DFT results

ordered LiBr0.5I0.5 in No. 123 / PBEsol+D3 / theoretical minimum direct band gap: 4.615 eV
spinel cadmium aluminum oxide in No. 227, external pressure of 4 GPa / HSE06 hybrid DFT / theoretical minimum direct band gap: 4.634 eV / G_H: 74.66 GPa / Hill Young's modulus E_H: 200.6 GPa / single-crystal elastic constant C11: 268.3 GPa / single-crystal elastic constant C12: 185.9 GPa / single-crystal elastic constant C44: 111.1 GPa
lanthanum zirconium oxide in No. 12, +1.5% (001) biaxial strain / r2SCAN meta-GGA / theoretical minimum direct band gap: 4.631 eV
GeBiTe3 in R-3 / rev-vdW-DF2 (remark: doubtful: the gap is so narrow that the bands may be crossed or inverted) / theoretical minimum direct band gap: 0.142 eV
C24H16 in No. 4, external pressure of 8 GPa / DFT-LDA / theoretical minimum direct band gap: 0.222 eV; vs observed: C24H16 (P21): optical gap 2.21 eV (film, UV-vis absorption onset)
B2PAs in No. 160, -1.2% (10-10) biaxial strain / r²SCAN-L / theoretical minimum direct band gap: 2.815 eV
magnesium mercury zinc selenide (MgHgZnSe3) in No. 44 / GLLB-SC / theoretical minimum direct band gap: 1.545 eV
C18H12ClN3O3 in P-1 / vdW-DF2 / theoretical minimum direct band gap: 2.071 eV